According to DFT-PBEsol, monoclinic Zr2SnMoS8 (space group P2/m) has a near-Fermi-level density of states (DOS, window half-width ≈ 0.4 eV) of 0.292 states/eV per atom.
At the PBE+D3(BJ) level, monoclinic Hf2SnPtS8 (space group P2/m) shows a frequency of the lowest Γ-point optical mode (negative values denote imaginary frequencies) of 28.09 cm⁻¹.
At the DFT-PBEsol level, rhombohedral ZnNi3O4 (space group R-3m) (-2% biaxial strain parallel to (0001)) shows a lattice constant a of 5.773 Å, a lattice parameter c of 7.359 Å, a theoretical density of 7.165 g/cm³, an average nearest-neighbour interatomic distance of 2.069 Å, a shortest Ni nearest-neighbour distance of 2.069 Å and a maximum first-shell bond length around nickel of 2.069 Å.
According to PET-OMAD-S (machine-learned potential), AlGa3P4 (space group P-43m) (+1.5% biaxial strain in the (001) plane) (remark: without LO-TO splitting) has an ω_max(Γ) of 412 cm⁻¹.
At the LAK level, Mn2GaAlSn2 (space group P4mm) (spins alternating (001) planes) shows a net magnetization of 0.00 μB per atom.
According to DFT-PBEsol, wurtzite aluminum arsenide (space group P63mc) (+2.4% biaxial strain parallel to (10-10)) has a cell volume per atom of 23.7 Å^3/atom. In experiments on unstrained AlAs (F-43m), the volume is 22.67 Å³/atom (diffraction).
At the DFT-PBEsol level, tetragonal Zn3S2Se (space group I-4m2) shows a cell volume per atom of 20.2 Å^3/atom.
At the DFT-PBEsol level, orthorhombic SnTiO3 (space group Amm2) (at a pressure of 5 GPa) shows a m_e* of 0.85 mₑ.
At the PET-OMAD-S (machine-learned potential) level, rhombohedral HfZr2GeSe8 (space group R3m) (at a pressure of 4 GPa) shows a cell volume per atom of 20.1 Å^3/atom.
At the DFT-PBE level, orthorhombic HfTaSiGe (space group Pmm2) (at a pressure of 16 GPa) shows a lattice constant a of 3.667 Å, a lattice parameter b of 7.473 Å, a lattice parameter c of 4.599 Å, a theoretical density of 12.13 g/cm³, an average nearest-neighbour interatomic distance of 2.604 Å and an average nearest-neighbor distance at the 12-coordinate Hf site of 2.858 Å.
According to HSE06@PBE, orthorhombic Zn5S4Se (space group Imm2) has a calculated minimum direct energy gap of 2.907 eV.
At the DFT-PBEsol level, tetragonal Al2PAs (space group P-4m2) shows a total (electronic + ionic) dielectric constant of 11.0.
At the DFT-PBE level, trigonal GeHf2C2Sn (space group P3m1) shows a near-Fermi-level density of states (DOS, window half-width ≈ 0.2 eV) of 0.312 states/eV per atom.
According to DFT-PBE, orthorhombic MnFe7B4 (space group Cmm2) (remark: doubtful: it includes the strain energy of another functional's geometry) has an E_f of -0.28 eV/atom.
According to DFT-PBE, CsRbCl2 (space group P4/mmm) (-1% biaxial strain in the (001) plane) has a total (electronic + ionic) dielectric constant of 9.2.
At the DFT-PBE level, TiGeO4 (space group P-4m2) (at 4 GPa) shows a cell volume per atom of 9.9 Å^3/atom.